When NaCl-type LiH is calculated with DFT-PBE, the volume is 8.1 Å³/atom. Measurements on it find a volume of 8.45 Å³/atom (diffraction).
We ran DFT-PBEsol on ThTc2Si2 [I4/mmm, No. 139] and found that its volume is 17.4 Å³/atom.
When SnGe [F222, No. 22] is calculated with GFN1-xTB (tight binding), the volume is 20.4 Å³/atom.
When HfGe2SiO8 [C2] is calculated with DFT-PBE, the volume is 18.0 Å³/atom.
We ran MACE-MPA-0 (machine-learned potential) on Rb2MoO4 [C2/m, No. 12] (under uniaxial strain of +3% in the [100] direction) and found that its volume is 22.0 Å³/atom. When unstrained Rb2MoO4 (C2/m) is measured, the volume is 20.24 Å³/atom (diffraction).
We ran DFT-PBE on chalcopyrite MgSiN2 and found that its volume is 10.9 Å³/atom.
When YAgGe [P-62m, No. 189] (under uniaxial strain of -2% in the [11-20] direction) is calculated with PET-OMat-S (machine-learned potential), the volume is 20.8 Å³/atom.
When Y2Ni3PCl [R3m, No. 160] (under uniaxial strain of -2% in the [0001] direction) is calculated with MACE-MPA-0 (machine-learned potential) (remark: doubtful: it relaxed to a cell whose proportions differ from the given one's by over 8%), the volume is 17.7 Å³/atom.